Computed values

C2H10N2S5 (P2_12_12) by vdW-DF2 → theoretical band gap 1.1 eV
RhSn2 (Cmce), uniaxial [100] strain of +1% by r2SCAN+SOC (remark: doubtful: the average over energy may be far from the value at the Fermi level itself, and can even change the other way) → density of states within about 0.4 eV of the Fermi level 0.352 states/eV per atom
α-cristobalite silicon dioxide (P4_12_12), +1.5% shear, axes [001] and [110] by Tersoff (force field) → energy relative to the unstrained cell 0.483 meV/atom, shear stress 0.674 GPa
BaPb4Te5 (Immm) by HSE06 → formation energy -0.8 eV/atom
ZrSnS4 (P-4m2), uniaxial [001] strain of -1% by vdW-DF2 → energy relative to the unstrained cell 0.374 meV/atom, uniaxial stress, positive in tension -0.419 GPa
Ba2FeTaO6 (P4/mmm), +0.8% biaxial strain in the (001) plane by r2SCAN (remark: not the ground state) → volume 14 Å³/atom
ordered Ta0.3Nb0.7 (C2/m), +1% (010) biaxial strain by r2SCAN → density of states within about 0.2 eV of the Fermi level 1.374 states/eV per atom, energy relative to the unstrained cell 2.282 meV/atom, mean in-plane stress, positive in tension 1.855 GPa
V4AuAlB2 (P-6m2) by MACE-MPA-0 (machine-learned potential) → formation energy -0.2 eV/atom
ordered RbK0.25Na0.25Li0.5Te (I-42m), fixed Rb4NaAgLi2Te4 cell by PBEsol → mean distance to the nearest neighbour 3.159 Å, mean distance from the K site to its 4 nearest neighbours 3.122 Å
C16H24B2P2 (P-1), under 0.5 GPa pressure by rVV10 → electron effective mass 2.29 m_e
ordered MoS0.5Se0.5Te (P3m1) by HSE06 → theoretical band gap 0.4 eV
C26H12F2N2O4 (P2_1/c) by HSE06+D3 → lattice constant b 8.530 Å, density 1.584 g/cm³, mean distance to the nearest neighbour 1.195 Å, β of the conventional cell 99.28 °, shortest distance from H to its first shell of neighbours 1.081 Å, longest distance from H to its first shell of neighbours 1.083 Å [experiment: a = 16.538, b = 8.393, c = 7.205 Å (single crystal, 295 K, single-crystal X-ray diffraction, on the paper's own axes)]